{"formula": "MgCdHgZnS4", "sg": "Pm", "xc": "HSE", "calculated band gap [eV]": 2.24}
{"formula": "Be2PN3", "sg": "Cmc21", "xc": "r²SCAN", "calculated band gap [eV]": 5.53}
{"formula": "Sc3CuO6", "sg": "P-1", "case": "on the lattice of Gd3CuO6", "xc": "LDA+U", "calculated band gap [eV]": 0.48}
{"formula": "Mg2Hg4Te3Se3", "sg": "P1", "xc": "DD-RSH-CAM", "calculated band gap [eV]": 1.00}
{"formula": "TiPt3In2", "sg": "P4/mmm", "xc": "AM05", "calculated band gap [eV]": 0.00}
{"formula": "InAl4AsSb4", "sg": "R3m", "case": "on the lattice of GaAl4AsSb4", "xc": "r²SCAN", "calculated band gap [eV]": 0.97}
{"formula": "Mg3ZnSeTe3", "sg": "Cm", "case": "+1.5% biaxial strain in the (100) plane", "xc": "DSH", "calculated band gap [eV]": 3.03}
{"formula": "PtSn2", "sg": "I4/mcm", "xc": "GGA-PBEsol", "calculated band gap [eV]": 0.00}
{"formula": "Cs2Rb2Mg3CdP4", "sg": "Fmm2", "xc": "DD-r2SCANH", "calculated band gap [eV]": 2.37}
{"formula": "Zr2TeSe3Cl4", "sg": "Cm", "xc": "HSE12", "calculated band gap [eV]": 1.80}
{"formula": "V2Ru3", "sg": "I4/mmm", "xc": "r2SCAN+SOC", "calculated band gap [eV]": 0.00}
{"formula": "GaAlBN3", "sg": "Imm2", "xc": "PBEsol+D3(BJ)-ATM", "calculated band gap [eV]": 2.84}
{"formula": "KLuO2", "sg": "P63/mmc", "case": "+2.25% shear strain between [1-100] and [11-20]", "xc": "B3PW91", "calculated band gap [eV]": 5.64}
{"formula": "Hg2Zn3Se4Te", "sg": "R3m", "case": "at 6 GPa", "xc": "BEEF-vdW", "calculated band gap [eV]": 0.00}
{"formula": "YAlN2", "sg": "P3m1", "xc": "PBE0", "calculated band gap [eV]": 3.61}
{"formula": "TiV2S3Se3", "sg": "P3m1", "xc": "DFT-LDA", "calculated band gap [eV]": 0.00}
{"formula": "Mg2Hg3Se3Te2", "sg": "R3m", "case": "-1.5% biaxial strain in the (0001) plane", "xc": "r²SCAN", "calculated band gap [eV]": 0.00}
{"formula": "stannite-type CuMn2InSe4", "sg": "I-42m", "case": "-2.25% biaxial strain in the (001) plane", "xc": "DFT-LDA", "calculated band gap [eV]": 0.71}
{"formula": "zinc aluminate spinel", "case": "-1.5% biaxial strain in the (001) plane", "xc": "GGA-PBEsol", "calculated band gap [eV]": 4.05}
{"formula": "NiSc", "sg": "Cmcm", "xc": "HSE", "calculated band gap [eV]": 0.00}
{"formula": "Ca2AuSb", "sg": "Fm-3m", "xc": "HSE", "calculated band gap [eV]": 0.36}
{"formula": "Cu2Ga2Se3S", "sg": "C2", "case": "at 1 GPa", "measured": "CuGaS0.5Se1.5 (alloy, I-42d) at ambient pressure: optical gap = 1.67 eV (absorption)", "xc": "GGA-PBEsol", "calculated band gap [eV]": 0.35}
{"formula": "iron monoaluminide (FeAl)", "sg": "Imma", "case": "at 4 GPa", "measured": "FeAl (Pm-3m) at ambient pressure: band gap = 0 eV (metallic, no gap)", "xc": "HSE", "calculated band gap [eV]": 0.00}
{"formula": "Lu6TeO12", "sg": "R-3", "xc": "mBEEF", "calculated band gap [eV]": 3.04}